Crystal, Symmetry, Case, experiment, Method, Volume [Å³/atom]
trigonal tungsten molybdenum nitride (W2MoN3), "P3m1, no. 156", ε_biax = +1% in the (0001) plane, -, AM05, 11.7
tetragonal zirconium hafnium oxide (ZrHfO4), "P-4m2, no. 115", ε_biax = +2% in the (001) plane, -, PET-OMat-S (machine-learned potential), 11.8
Hg6S5Se, P3m1, -, -, PW91, 26.7
TiVGe4, F222, -1.6% biaxial strain in the (001) plane, -, PET-OMAD-S (machine-learned potential), 14.5
TaTiO4, Cmmm, -, -, PBE, 11.4
tetragonal Mo-Fe-Al compound MoFe2Al, "I4/mmm, no. 139", ε_biax = +2.25% in the (001) plane, -, EAM (force field), 13.9
monoclinic indium gallium aluminum oxide (In2GaAlO6), "Cm, no. 8", ε_biax = +1% in the (001) plane, -, r2SCAN, 11.8
trigonal Co-Ag-Cu compound Co3Ag2Cu, "P3m1, no. 156", -, -, MACE-MPA-0 (machine-learned potential), 13.7
tetragonal barium strontium silicide (BaSrSi4), "I-4m2, no. 119", ε_biax = +1.5% in the (001) plane, -, PET-OMAD-S (machine-learned potential), 24.0
orthorhombic platinum silicide (Pt2Si), "Pnma, no. 62", -, Pt2Si (I4/mmm): volume 15.49 Å³/atom (diffraction), SevenNet-0 (machine-learned potential), 15.2
monoclinic Ag-Cu-Sn compound AgCu5Sn2, "Pm, no. 6", "ε_[100] = +1.5%, uniaxial", -, PET-OMAD-S (machine-learned potential), 14.6
SrCa3Zn2As4, Amm2, -, -, PBE+D3(BJ), 28.2
trigonal tungsten titanium rhenium sulfide (W2TiReS8), "P3m1, no. 156", -, -, PBE+D3(BJ), 17.5
cubic cadmium mercury selenide (CdHg3Se4), "P-43m, no. 215", -, -, PET-MAD-S 1.6 (machine-learned potential), 29.6
tetragonal tin germanide (SnGe), "I-4m2, no. 119", -, -, PET-OMAD-S (machine-learned potential), 22.5
cubic tin silicide (SnSi7), "P-43m, no. 215", -, -, r2SCAN, 21.7
rhombohedral zirconium manganese cobalt selenide (Zr2MnCoSe2), "R3m, no. 160", -, -, MACE-MPA-0 (machine-learned potential), 17.2
cubic Gd-Pt compound GdPt3, "Pm-3m, no. 221", -, volume 17.12 Å³/atom (diffraction), PBEsol, 17.0
tetragonal barium lead hafnium oxide (BaPbHf2O6), "P4/mmm, no. 123", -, -, WC, 14.1
In4Se3S, P3m1, -, -, r2SCAN+D3(BJ), 28.9
W5Mo3, P2, -, -, r2SCAN, 15.9
cubic niobium nitride (NbN), "Fm-3m, no. 225", -, volume 10.47 Å³/atom (diffraction), r2SCAN, 10.7
rhombohedral Al1 B3 Ga2 N6, "R3, no. 146", -, -, rev-vdW-DF2, 11.4
hexagonal indium gallium selenide (InGaSe2), "P63mc, no. 186", -, -, PET-OMAD-S+D3(BJ) (machine-learned potential), 25.1
monoclinic lithium scandium tantalum telluride (Li2ScTaTe4), "P2/m, no. 10", -, -, PBE, 24.3
CdHfAs2O8, I-4m2, -1.6% biaxial strain in the (001) plane, -, PBEsol, 11.9
hexagonal Li3Sb, "P63/mmc, no. 194", at 1.5 gigapascals, Li3Sb (P63/mmc) at ambient pressure: volume 19.88 Å³/atom (diffraction), PBE, 18.9
cubic ScN, -, -, volume 10.94 Å³/atom (diffraction), PBE, 11.4
tetragonal hafnium tungsten cobalt silicide (HfWCoSi2), "I-4m2, no. 119", ε_biax = +1.5% in the (001) plane, -, PBEsol, 14.9
tetragonal barium titanium tantalum oxide (Ba2TiTaO6), "P4/mmm, no. 123", ε_biax = -2% in the (100) plane, -, PBE, 13.1
Mg, C2/m, -, Mg (P63/mmc): volume 23.79 Å³/atom (diffraction), EAM (force field), 22.7
zinc-blende InSb, "F-43m, no. 216", -, volume 34.12 Å³/atom (diffraction), r2SCAN, 35.2